At the PBE level, Te3MoO12 (P4/mmm) shows a cell volume per atom of 15.3 Å^3/atom.

At the LDA level, Cd2STe (P-4m2) (+1% biaxial strain in the (110) plane) shows a cell volume per atom of 27.9 Å^3/atom.

According to optB88-vdW, 1T-hafnium diselenide (remark: without LO-TO splitting) has a highest optical phonon frequency at Γ of 216 1/cm.

At the r²SCAN+D3(BJ) level, TaPt2Te6 (C2/m) shows a cell volume per atom of 26.8 Å^3/atom.

At the PBEsol level, PdCo3 (Imm2) shows a cell volume per atom of 11.6 Å^3/atom.

According to PBE, K2Li3GaO4 (P21/c) (+1.6% biaxial strain in the (001) plane, other dimensions held) has a mean nearest-neighbour distance of 2.087 Å, a shortest K–neighbor distance in the first coordination shell of 2.751 Å and a first-shell K bond distance (max.) of 3.103 Å.

Experimentally, PbTe (Fm-3m) has a bulk modulus of 39.8 GPa. According to revPBE, altaite (lead telluride) has a bulk modulus of 35 GPa.

At the rigid-ion Morse (force field) level, MgSnO3 (C2/m) shows a cell volume per atom of 12.0 Å^3/atom.